## In4SbSe3 (#139), (100) facet
r2SCAN+rVV10 results
surface energy σ: 0.4 J/m^2

## kesterite AgCuZnSnSe4, (213) facet
r2SCAN+rVV10 results
remark: may be polar
surface energy σ: 0.6 J/m^2

## KAgZrTe3 (P21/m)
derived from AMSET without the carriers' screening of phonons (r2SCAN's bands fitted to HSE06's, with spin-orbit coupling), and from the phonons' Boltzmann equation (r2SCAN+rVV10) results
peak n-type ZT at 600 K with the lattice thermal conductivity scaled from 300 K: 0.391

## LuAlO3 (Pnma)
r²SCAN results
ε_∞ (r2SCAN): 3.82

## GaCrTeO6 (#102), temperature: 300
GGA-PBEsol results
remark: without scattering by spins
largest principal value of the PBEsol BTE lattice thermal conductivity tensor at room temperature: 23.54 W/m-K
average κ_L at room temperature without isotope scattering (PBEsol, phonon BTE): 21.69 W/m-K
PBEsol lattice thermal conductivity κ_a at room temperature from the Peierls–Boltzmann equation: 20.02 W/m-K
lattice thermal conductivity along the b axis at room temperature from the Boltzmann transport equation with PBEsol: 20.02 W/m-K
κ_L along the c axis at room temperature from the phonon BTE with PBEsol: 23.54 W/m-K

## SrBi2Te4 (#166)
Boltzmann equation in r2SCAN+rVV10 results
off-diagonal share of the lattice thermal conductivity at room temperature from r2SCAN Boltzmann transport: 5.72 %
ratio of maximum to minimum directional lattice thermal conductivity at room temperature from the Boltzmann transport equation with the r2SCAN functional: 2.88
lowest directional κ_L at room temperature (r2SCAN, phonon BTE): 0.82 W/m-K
mean relative spectral width of the phonon modes at room temperature from Boltzmann transport theory at the r²SCAN level: 1.85 %
average κ_L at room temperature (BTE, r2SCAN): 1.86 W/m-K

## ordered GeTe0.5S0.5 (#11)
HSE results
calculated band-gap energy: 0.8 eV

## β-SrCN2 (#166)
HSE results
calculated band-gap energy: 4.4 eV

## YCoGa3Ge (#107), (116) facet, no spin
r²SCAN results
surface energy σ: 1.2 J/m^2

## KAs (#19)
perturbation theory (r2SCAN) results
ion-clamped dielectric constant passed to AMSET: 6.5

## K3SbS4 (#217), (310) facet
r2SCAN+rVV10 results
remark: perhaps lowered by a distortion
surface energy σ: 0.5 J/m^2

## Ho3IrB7 (Cmcm)
r2SCAN with the coupling to phonons results
Sommerfeld constant γ from r2SCAN: 6.87 mJ/(mol K²)

## Gd3Si2O8Br (#46), (010) facet
r²SCAN results
surface energy σ: 1.0 J/m^2

## orthorhombic BaSi2
r²SCAN results
cell volume per atom: 29 Å³ per atom
observed: volume 29.03 Å³/atom (diffraction)

## Mo2As2O9 (#60)
r2SCANh, of the electrons alone, at long wavelengths results
linear birefringence: 0.311
real part of the refractive index: 2.137

## MnFeP2 (Pmc21)
r²SCAN results
net spin moment: 0.0 μ_B/atom